formula & space group & system & theory & remark & result & measured \\
\hline
monoclinic C12H12S4 & P2_1/c & 1 GPa & r2SCAN+D3(BJ) & - & atomic volume 9.4 A^3/atom & C12H12S4 (P21/c) at ambient pressure: volume = 10.66 Å³/atom (296 K, diffraction) \\
Ga2Al2B3P7 & R3m & - & r2SCAN & - & CBM effective mass 0.42 m_e & - \\
rhombohedral Zr4MoN5 & R-3m & - & MACE-MPA-0 (machine-learned potential) & - & atomic volume 11.9 A^3/atom & - \\
Sr2Zn3Al5 & P-4m2 & - & r2SCAN-L & doubtful & mean density of states in a window of roughly ±0.2 eV centred on EF 0.345 states/eV per atom & - \\